Simulation summary

[HSE06] Cu3AsS4 (space group I-42m) (remark: doubtful): calculated smallest valence-to-conduction band gap at the same k-point = 0.863 eV [experiment: band gap 1.2 eV]
[GFN1-xTB (tight binding)] Al2B5N6P (space group R3m, no. 160): DOS within ~0.4 eV of E_F = 0.062 states/eV per atom
[SevenNet-0 (machine-learned potential)] Hf4ZnGaC2 (space group P-6m2, no. 187) (remark: without LO-TO splitting): highest Γ-point phonon frequency = 520 cm⁻¹
[LDA] Al2NP (space group R3m, no. 160): C44 = 49.38 GPa, Hill-averaged Poisson ratio = 0.297, empirical-model Hv = 8.254 GPa, isotropic aggregate V_P = 8.225 km s⁻¹, speed of sound (shear waves, polycrystal) = 4.419 km s⁻¹, θ_D from the mean sound velocity = 600.0 K
[r2SCAN] MoPt (space group Pmma, no. 51), -2.4% biaxial strain in the (010) plane, other dimensions held: mean NN distance = 2.698 Å, shortest Pt–X distance (X in the first shell) = 2.702 Å, distance from Pt to its farthest first-shell neighbor = 2.782 Å
[PET-OMat-S (machine-learned potential)] BaZn3Al (space group I4mm, no. 107): heat of formation = -0.19 eV atom⁻¹
[r2SCAN] AlSe (space group Fm-3m, no. 225): lattice parameter along the a axis = 5.446 Å, density = 4.356 g/cm³, mean NN distance = 2.723 Å, average distance from Al to its 6 nearest neighbors = 2.723 Å
[PET-OMat-S (machine-learned potential)] YZn2AlSi (space group Imm2, no. 44): Hill-averaged shear modulus G_H = 43.42 GPa, Young's modulus E in the Hill approximation = 110.9 GPa, Hill-averaged Poisson ratio = 0.277, isotropic aggregate V_P = 5.249 km s⁻¹, speed of sound (shear waves, polycrystal) = 2.916 km s⁻¹, θ_D from the mean sound velocity = 369.8 K
[PBEsol+SOC] CoCu2In2 (space group P3m1, no. 156) (remark: doubtful): magnetization M = 0.08 Bohr magnetons per atom
[PBEsol] ordered Mg0.5Zn0.5Se (space group P3m1, no. 156) (remark: without LO-TO splitting): highest Γ-point phonon frequency = 292 cm⁻¹
[r²SCAN+rVV10] HgS (space group Fm-3m, no. 225), on the lattice of PbS: DOS within ~0.2 eV of E_F = 0.591 states/eV per atom, mean Fermi velocity ⟨v_F⟩ = 4.021 10⁵ m/s
[PBEsol] Pd3Si2 (space group R-3m, no. 166), +2.4% biaxial strain in the (0001) plane, other dimensions held (remark: without LO-TO splitting): highest Γ-point phonon frequency = 362 cm⁻¹
[HSE06] Ta4WV (space group P4/mmm, no. 123): calculated energy band gap = 0.00 eV
[evGW@r²SCAN] InSbSe3 (space group Cmc2_1, no. 36), -3% uniaxial strain along [100]: calculated energy band gap = 0.96 eV [experiment: unstrained InSbSe3 (α, orthorhombic): band gap 1.1 eV]
[rev-vdW-DF2] ordered CdS0.6Te0.4 (space group I-4m2, no. 119), -2.25% uniaxial strain along [001], other dimensions held: energy difference ΔE with respect to the unstrained lattice = 2.503 meV per atom, tension-positive uniaxial stress = -1.217 GPa
[LDA+SOC] Mg3STe2 (space group P-3m1, no. 164): atomic volume = 22.3 Å3/atom